Simulation summary

crystal & space group & case & method & remark & result & lab value \\
\hline
MnLa2Se2Te2 & - & sheet & vdW-DF2 & - & ionization potential (IP) 6.15 eV & - \\
RhCo & R-3m & - & vdW-DF-cx & - & formation enthalpy 0.09 eV atom⁻¹ & - \\
rock-salt silver chloride & Fm-3m & - & GGA-PBE & without LO-TO splitting & highest optical phonon frequency at Γ 93 cm⁻¹ & highest zone-centre phonon = 119 cm⁻¹ (25 K, far-infrared reflection) \\
Ti3VO8 & C2/m & +3% uniaxial strain along [010] & GGA-PBEsol & doubtful & average DOS within approximately ±0.4 eV of the Fermi level 0.276 states/eV per atom; DOS spin polarization near EF 90.79 % & - \\
PtPd & P4/mmm & on the lattice of FePd & RPBE & - & average DOS within approximately ±0.2 eV of the Fermi level 1.686 states/eV per atom; average vF 3.598 10⁵ m/s & - \\
Cd2Mg6S5Se3 & P3m1 & +3% biaxial strain in the (0001) plane & PET-OMAD-S+D3(BJ) (machine-learned potential) & - & strain-induced change in total energy 11.38 meV atom⁻¹; average in-plane stress (σxx + σyy)/2 (tensile > 0) 2.530 GPa & - \\
NbW3S3Se5 & Cm & -1.5% uniaxial strain along [001] & PBE+D3(BJ) & - & average volume per atom 19.1 Å3/atom & - \\
scandium niobate & I-4m2 & - & GGA-PBE & doubtful & CBM effective mass 0.48 m0 & - \\
Pt & Fm-3m & - & GGA-PBEsol & - & average volume per atom 15.0 Å3/atom & volume = 15.08 Å³/atom (diffraction) \\
chalcopyrite lithium indium diselenide & - & - & PET-OMat-S (machine-learned potential) & - & Voigt–Reuss–Hill shear modulus 13.41 GPa; modulus of elasticity (Hill average) 35.14 GPa; stiffness matrix element C11 40.57 GPa; stiffness matrix element C12 23.30 GPa; stiffness matrix element C13 26.66 GPa; stiffness matrix element C33 44.69 GPa & - \\
IrNi3Si4 & Pm & +1% biaxial strain in the (100) plane & MACE-MPA-0 (machine-learned potential) & - & average volume per atom 12.9 Å3/atom & - \\
potassium hexafluorostannate & P-3 & - & optB88-vdW & - & average volume per atom 15.0 Å3/atom & - \\
AgCuAl2 & P-6m2 & - & GGA-PBEsol & - & average DOS within approximately ±0.2 eV of the Fermi level 0.253 states/eV per atom & - \\
In4Ga3ScN8 & Pm & - & GGA-PBE & - & mean distance between the scandium site and the 4 closest atoms 2.095 Å & - \\
ZrSn3S8 & - & 2D sheet, +1.5% uniaxial strain in its plane, at right angles to a shortest lattice vector & GGA-PBE & - & CBM effective mass 0.39 m0 & - \\
KFeZn3F9 & P-6c2 & - & PBE+U & - & cell parameter a 7.187 Å; c-axis lattice parameter 11.43 Å & - \\